tetragonal Au4LaBa (space group I-4m2, No. 119) | r2SCAN | average volume per atom 26.9 A^3/atom
YScRh2Te2 (space group P-4m2) | AM05 | average volume per atom 21.2 A^3/atom
orthorhombic NiIr2La2 (space group Immm, No. 71) | MACE-MPA-0 (machine-learned potential) | average volume per atom 21.3 A^3/atom
LaLuO3 (space group P3m1) | PBEsol | average volume per atom 14.3 A^3/atom
Sr3Ga2As4 (space group C2/c) | r2SCAN | average volume per atom 27.1 A^3/atom
trigonal Zn5CdSe4S2 (space group P31m, No. 157) | SevenNet-l3i5 (machine-learned potential) | average volume per atom 23.5 A^3/atom
MgCuAs (space group P63mc) | PBEsol | average volume per atom 16.1 A^3/atom; vs experimental value: MgCuAs (P4/nmm): volume = 16.31 Å³/atom (diffraction)
RuAl2 (space group Fddd) | PET-OMat-S+D3(BJ) (machine-learned potential) | average volume per atom 13.6 A^3/atom